| compound | symmetry | case | method | result | observed |
|---|---|---|---|---|---|
| monoclinic LaO(IO3) | P21/c | - | r²SCAN+rVV10 | formation energy -1.88 eV/atom | - |
| ZrBeSb | P63/mmc | - | r2SCAN meta-GGA | net magnetic moment 0.00 μB/atom | - |
| tetragonal Li2SrHfF8 | I-4 | temperature: 300 | r2SCAN meta-GGA | lattice thermal conductivity in its best direction at 300 K by the Boltzmann equation in r2SCAN 2.52 W/(m K); mean lattice thermal conductivity with one isotope of each element at 300 K by the Boltzmann equation in r2SCAN 2.48 W/(m K); share of the heat-carrying phonons' scattering that is by four-phonon collisions at 300 K by the Boltzmann equation in r2SCAN 9 %; free path beyond which half of the heat is carried at 300 K by the Boltzmann equation in r2SCAN 25.6 nm | - |
| monoclinic Bi2O2(C4O4) | C2/m | - | r²SCAN+rVV10 | density 5.74 g/cm³; energy above competing phases 274 meV/atom; cohesive energy 5.32 eV/atom | - |
| tetragonal Li3InAl4Te8 | P-4 | - | r2SCAN meta-GGA | density 4.03 g/cm³; energy above competing phases 74 meV/atom; cohesive energy 3.16 eV/atom | - |
| BaCu2Ga | R-3m | - | anisotropic Eliashberg theory in PBEsol | superconducting temperature by anisotropic Eliashberg theory 1.1 K | - |
| TiB | Cmcm | - | phonons alone in r²SCAN, at 300 K | mean free path of electrons at 300 K in r2SCAN 7.4 nm | - |
| rhombohedral MgPtF6 | R-3 | - | r2SCAN meta-GGA | net magnetic moment 0.00 μB/atom | - |
| monoclinic LiN3 | C2/m | - | r2SCAN meta-GGA | highest vibration at Γ, without the longitudinal shift 2215 cm⁻¹; strongest Raman line between 120 and 400 cm⁻¹ 181 cm⁻¹; scattering efficiency of the strongest Raman line between 120 and 400 cm⁻¹ 278.5 10⁻⁹ per cm and steradian; scattering efficiency of all the Raman lines between 120 and 400 cm⁻¹, longitudinal ones aside 278.5 10⁻⁹ per cm and steradian; share of the strongest Raman line between 120 and 400 cm⁻¹ in the spectrum's area 30 % | highest zone-centre phonon = 2092 cm⁻¹ (infrared-active asymmetric azide stretch) |
| Ti2InC | P63/mmc | - | r2SCAN meta-GGA | formation energy -0.79 eV/atom | - |
| ScIrSn | P-62m | - | r2SCAN meta-GGA | density 10.47 g/cm³; energy above competing phases -38 meV/atom; cohesive energy 5.66 eV/atom; states at Fermi level 0.45 per eV per atom | - |
| orthorhombic RbAuSe | Cmcm | - | DD-r²SCANH with spin-orbit coupling | excess of the least direct gap over the band gap by DD-r2SCANH 0.33 eV | - |